According to HLE16, calcium orthovanadate (C2/m) (-1.5% uniaxial strain along [010]) has a theoretical minimum direct band gap of 3.389 eV. In the lab, unstrained Ca3V2O8 (R3c) shows an optical gap of 3.5 eV (fundamental absorption boundary, optical absorption).

According to B3LYP, cesium lead iodide (Cmcm) (+1.6% biaxial strain in the (001) plane, other dimensions held) has a theoretical minimum direct band gap of 3.547 eV and a median optical transition energy E_med of 5.924 eV.

According to HSE06 hybrid DFT, AlBaBO3F2 (P63/m) (at 8 GPa) has a theoretical minimum direct band gap of 9.057 eV. Experimentally, AlBaBO3F2 (P-62c) at ambient pressure has an optical gap of 7.52 eV (UV absorption edge).

At the M06-2X level, In2Al5P3As4 (R3m) shows a theoretical minimum direct band gap of 4.106 eV.

At the PBE0-1/3 level, Cd6S2Se3Te (Cm) (-1.6% biaxial strain in the (001) plane) shows a theoretical minimum direct band gap of 2.406 eV.

At the HSE06 hybrid DFT level, Al3Ga3Sb2PAs3 (Cm) (+1.5% uniaxial strain along [100]) shows a theoretical minimum direct band gap of 1.746 eV, a directionally averaged hole effective mass (harmonic mean) of 0.190 m_0, a strain energy of 1.828 meV/atom and an applied uniaxial stress (σ > 0 for tension) of 1.669 GPa.

According to MGGAC, M-niobium pentoxide (+2% uniaxial strain along [110]) has a theoretical minimum direct band gap of 2.753 eV. In the lab, unstrained Nb2O5 (orthorhombic, Pbam) shows a band gap of 3.5 eV.

At the r2SCAN0 level, PdK2Se2 (Immm) shows a theoretical minimum direct band gap of 3.244 eV.

According to optB86b-vdW, HfSeTe (I212121) has a theoretical minimum direct band gap of 1.720 eV.

According to r2SCAN+D4, InSiTe3 (P-31m) has a theoretical minimum direct band gap of 0.989 eV.

According to rVV10, SiCl2F3I (Cmce) (at 0.5 GPa) has a theoretical minimum direct band gap of 2.152 eV.

At the HSE06 hybrid DFT level, Zn2Mg2SeTe3 (P-4m2) shows a theoretical minimum direct band gap of 2.561 eV and a median optical transition energy E_med of 5.892 eV.